First-principles data

Within PBE+D3(BJ), an atomically thin sheet of ScBiSe<sub>2</sub>Te (R3m) (1 layer) is found to have a formation energy of -0.8 eV/atom.

aluminium antimonide (F-43m) was studied in rSCAN (remark: doubtful: it includes the strain energy of another functional's geometry), where its formation energy equals -0.3 eV/atom. In the lab, it shows a formation enthalpy of -50.2 kJ/mol (cubic, 298 K).

siderite (iron(II) carbonate) was studied in PBE, where its formation energy equals -1.2 eV/atom. In experiments on FeCO3 (R-3c), the formation enthalpy is -741 kJ/mol (298 K).

An atomically thin sheet of ordered Sb<sub>2</sub>S<sub>1.5</sub>Te<sub>1.5</sub> (Cm) (1 layer) was studied in LDA (remark: doubtful: it includes the strain energy of another functional's geometry), where its formation energy equals -0.1 eV/atom.

AgCo<sub>2</sub> (I4/mmm) was studied in PET-OMat-S (machine-learned potential), where its formation energy equals 0.3 eV/atom.

fluorite-type platinum dialuminide was studied in PW91 (remark: doubtful: it includes the strain energy of another functional's geometry), where its formation energy equals -0.9 eV/atom. Experiment gives PtAl2 (Fm-3m) a formation enthalpy of -0.8706 eV/atom (quoted from the de Boer and Pretorius compilations).

Within PET-MAD-S 1.6 (machine-learned potential), In<sub>8</sub>N<sub>2</sub>SbPAs<sub>4</sub> (P1) is found to have a formation energy of -0.1 eV/atom.

Ge3SiO8 (C2/m) was studied in r²SCAN+D3(BJ), where its formation energy equals -2.1 eV/atom.